r2SCAN+SOC predicts that Ba3HfZr2P6 (space group C2/m, No. 12) has a volume of 25 Å³ per atom.
HSE06 hybrid DFT gives Pd5InSb (space group P4/mmm, No. 123) a calculated band gap of 0.0 eV.
PET-OMat-S (machine-learned potential) gives PbCd4Se2Te3 (space group I-4m2, No. 119) an energy of formation of -0.5 eV per atom.
PET-MAD-S 1.6 (machine-learned potential) gives Ga7PAs4Sb2 (space group R3m, No. 160) an energy of formation of -0.4 eV per atom.
DFT (PBEsol) predicts that Zr2Pt2GaBi (space group I-42d, No. 122) (+2% biaxial strain in the (110) plane) has a hole mass (harmonic mean over directions) of 0.418 m_e, an energy relative to the unstrained cell of 11.27 meV/atom and a mean in-plane stress, positive in tension of 4.160 GPa.
HSE06+D3 gives CO2 (space group Pnma, No. 62) (at 0.5 GPa) a lattice constant a of 8.991 Å, a lattice constant b of 5.185 Å, a lattice constant c of 3.715 Å, a density of 1.688 g/cm³, a mean distance to the nearest neighbour of 1.162 Å and a shortest distance from C to its first shell of neighbours of 1.162 Å. In the lab, CO2 (cubic, Pa-3) at ambient pressure shows a density of 1.56 g/cm³ (194 K).
r2SCAN meta-GGA predicts that RuCuPtAl (space group F-43m, No. 216) has a volume of 14 Å³ per atom.
PET-OMat-S (machine-learned potential) predicts that In2BiS (space group P4/mmm, No. 123) has a bulk modulus of 50 GPa.
PET-OMat-S (machine-learned potential) gives Nd2MnReGa2 (space group P-4m2, No. 115) an elastic constant C44 of 12.15 GPa, a Poisson's ratio (Hill average) of 0.357, a longitudinal speed of sound in a polycrystal of 3.412 km/s, a transverse speed of sound in a polycrystal of 1.607 km/s and an elastic Debye temperature of 192.5 K.
r2SCAN+D3(BJ) predicts that C14H4Te12 (space group P-1, No. 2) (at 3 GPa) has a volume of 18 Å³ per atom.
EAM (force field) predicts that L10 AuCu (space group P4/mmm, No. 123) (+0.8% uniaxial strain along [110]) (remark: doubtful: it relaxed to a cell whose proportions differ from the given one's by over 8%) has a volume of 14 Å³ per atom. As measured, unstrained AuCu (P4/mmm) has a volume of 14.39 Å³/atom (diffraction).
r2SCAN meta-GGA gives CrPd2Rh (space group P4/mmm) (on the lattice of CrNi2Rh) a calculated band gap of 0.0 eV.
rVV10 gives C6H12N3OP (space group R3m) (at 8 GPa) a volume of 6 Å³ per atom. Experiment gives C6H12N3OP (R3m) at ambient pressure a volume of 7.89 Å³/atom (diffraction).
r2SCAN+rVV10 predicts that Sn2SeTe (space group Pmn2_1, No. 31) (+2.4% uniaxial strain along [100], other dimensions held) has a mean electron mass of 0.22 electron masses.
DFT (PBEsol) predicts that NbPtGe (space group Pnma, No. 62) has a density of states within about 0.4 eV of the Fermi level of 0.642 states/eV per atom, a shear modulus (Hill average) of 65.19 GPa, a Young's modulus (Hill average) of 177.6 GPa, a Poisson's ratio (Hill average) of 0.363, a longitudinal speed of sound in a polycrystal of 4.882 km/s and a transverse speed of sound in a polycrystal of 2.267 km/s.
r2SCAN meta-GGA predicts that Mg2VTaN4 (space group P2/m) has a density of states within about 0.4 eV of the Fermi level of 0.279 states/eV per atom and a largest spin moment on one atom of 1.394 μB.